DFT results

crystal  space group  system  theory  remark  result  expt.
B4NP2As  P3m1, #156  under an applied pressure of 7.5 GPa  HSE06  -  calculated direct band gap 0.678 eV  -
C7H3F2Bi  P21/m, #11  -  r²SCAN+D3(BJ)  -  formation energy per atom -0.12 eV/atom  -
CrFe2S4 (chromium iron sulfide)  P-1, #2  -  r2SCAN  -  magnetic moment per atom 0.35 μ_B/atom  -
CsKH2I4  I422, #97  -  PET-MAD-S 1.6 (machine-learned potential)  -  average volume per atom 38.9 Å^3/atom  -
BaCrS2 (barium chromium sulfide)  P4/nmm, #129  (001) in-plane biaxial strain of +3%, no out-of-plane cell relaxation  r2SCAN  -  electronic DOS in a window of about ±0.2 eV centered on the Fermi energy 0.164 states/eV per atom; spin polarization P close to the Fermi level 100 %; maximum site-projected spin moment 3.352 Bohr magnetons  -
Te2I  C2/m, #12  -  rev-vdW-DF2  -  average distance from the Te site to the atoms in its nearest-neighbour shell 2.984 Å  -
Ti3Se4 (titanium selenide)  C2/m, #12  uniaxial strain ∥ [001]: +1.5%  HSE06  -  calculated E_gap 0.00 eV  unstrained Ti3Se4 (C2/m): band gap 0 eV (metallic, no gap)
Li2CdGeS3Se  Cm, #8  -  PBEsol  -  ε(0) 8.5  -
Ba2LaTaO6 (barium lanthanum tantalum oxide)  R-3, #148  -  vdW-DF-C09  -  calculated direct band gap 3.721 eV  -
Mo3Ru2Cu3 intermetallic  R32, #155  -  MACE-MPA-0 (machine-learned potential)  -  average volume per atom 14.1 Å^3/atom  -
CSe2  Pa-3, #205  under an applied pressure of 3 GPa  vdW-DF2  doubtful  average electron effective mass 1.58 m0  -
Au3InSb2 (gold indium antimonide)  Cmcm, #63  uniaxial strain ∥ [100]: +1%  PBEsol  -  average volume per atom 22.8 Å^3/atom  -
SiC  P3m1, #156  -  MN12-SX  -  average electron effective mass 0.36 m0  SiC (alpha, wurtzite, P63mc): electron mass 0.6 m_e (300 K)
Hg2Zn5Se2Te5  R3m  -  optB88-vdW  -  average volume per atom 30.1 Å^3/atom  -
VTa3B4 (vanadium tantalum boride)  Pmm2, #25  -  r2SCAN  -  electronic DOS in a window of about ±0.2 eV centered on the Fermi energy 0.228 states/eV per atom  -
In4B3P7  Imm2, #44  -  PBEsol  -  formation energy per atom -0.02 eV/atom  -